Computed values

HfZr<sub>2</sub>N (No. 5) | r²SCAN+SOC | density of states N(E) averaged over approximately E<sub>F</sub> ± 0.2 eV 0.448 states/eV per atom
MgZrN2 (R-3m) | QSGW | calculated min. direct gap 3.530 eV
Sc<sub>2</sub>HfAu (No. 123), on the lattice of Sc2HfCu | r2SCAN (remark: without LO-TO splitting) | ω<sub>max</sub>(Γ) 232 cm⁻¹
VCrB4 (Pmmm) | TM (remark: doubtful) | cell volume per atom 7.6 A^3/atom
Fe<sub>5</sub>Pt (No. 65) | PBEsol (remark: without LO-TO splitting) | ω<sub>max</sub>(Γ) 303 cm⁻¹
Ru2O3 (R-3c) | r²SCAN+D3(BJ)-ATM | formation enthalpy -0.94 eV atom⁻¹
BaS<sub>3</sub> (No. 41) | HSE06 | cell volume per atom 28.8 A^3/atom; vs observed: BaS3 (P21212): volume 24.16 Å³/atom (diffraction)
Mg<sub>2</sub>Rh<sub>3</sub>In (No. 65), -1.5% uniaxial strain along [100] | r2SCAN | frequency of the lowest Γ-point optical mode (negative values denote imaginary frequencies) 88.45 cm⁻¹
SrNiF<sub>6</sub> (No. 166), -4.5% biaxial strain in the (11-20) plane | r2SCAN | frequency of the lowest Γ-point optical mode (negative values denote imaginary frequencies) -64.19 cm⁻¹ | one-third of the trace of the high-frequency dielectric tensor 3.107 | long-wavelength index of refraction (isotropic average) 1.763
TaAs<sub>2</sub> (No. 2) | PET-OMAD-S (machine-learned potential) | G<sub>Hill</sub> 84.23 GPa | Young's modulus (Voigt–Reuss–Hill average) 209.1 GPa | isotropic Poisson ratio (VRH) 0.241 | aggregate compressional wave velocity V<sub>P</sub> 4.886 km s⁻¹ | aggregate shear-wave velocity V<sub>S</sub> 2.854 km s⁻¹ | elastic Debye temperature θ<sub>D</sub> 361.6 K
ordered Rb<sub>0.5</sub>K<sub>0.5</sub>TlCu<sub>2</sub>Te<sub>2</sub> (No. 12) | PBEsol | average Cu-site bond length (3 nearest neighbors) 2.535 Å
Ni2PdS4 (Cmmm) | PBEsol | density of states N(E) averaged over approximately E<sub>F</sub> ± 0.4 eV 0.594 states/eV per atom | G<sub>Hill</sub> 37.89 GPa | Young's modulus (Voigt–Reuss–Hill average) 99.34 GPa | maximum zone-centre vibrational frequency of the computational cell 322.7 cm⁻¹ | isotropic Poisson ratio (VRH) 0.311 | aggregate compressional wave velocity V<sub>P</sub> 4.974 km s⁻¹